monoclinic In3Se2S (Cm), two-dimensional crystal, 2-layer-thick film
functional: PBE+D3(BJ)
computed smallest direct gap: 1.226 eV

Sr2TiTaO6 (I4/m), Zr substituting for Ta, 1 in 4
functional: PBEsol
density of states within about 0.4 eV of the Fermi level: 0.192 states/eV per atom

TaRe2 (I4/mmm), (110) surface, 11.1 Å film
functional: PBE
remark: doubtful: it includes the strain energy of another functional's geometry
surface energy: 2.72 J/m2

tetragonal In2Zn (I4/mcm)
functional: PBE
volume: 23.3 Å³/atom

trigonal Ga3InSe3S (P3m1), point defect Se_In⁰, 32 atoms/cell
functional: PBE+D3(BJ)
mean outward shift of the defect site's first shell of neighbours: 0.116 Å
largest shift of a host atom: 0.981 Å

trigonal RhK2F6 (P-3m1)
functional: r2SCAN
lattice constant a: 5.716 Å
lattice constant c: 4.610 Å
observed: a = 5.74, c = 4.65 Å

monoclinic HfSe2 (P21/c), (001) surface, thickness t = 9.9 Å
functional: r2SCAN
mean distance to the nearest neighbour: 2.564 Å
distance between the film's outermost nuclei: 9.231 Å
shortest distance between two atoms: 2.452 Å

2H-SiC
functional: PBEsol
computed band gap: 2.15 eV
observed: band gap = 3.2 eV (2H)

4H-SnS2 (P63mc), point defect P_S (site 2 of 2), 1-in-16 replacement
functional: RPBE+D3
computed gap between filled and empty levels: 0.000 eV

TaMoSe4 (Cm), sheet, 2 layers
functional: LDA
work function: 5.70 eV

tetragonal RuHfSr2O6 (I4/m)
functional: PBEsol
remark: doubtful: it includes the strain energy of another functional's geometry
energy of mixing from SrRuO3 and SrHfO3 in the I4/mcm structure: -5.809 meV/atom

orthorhombic SnTi4GeO12 (C222)
functional: r2SCAN
remark: doubtful: it includes the strain energy of another functional's geometry
formation energy: -2.67 eV/atom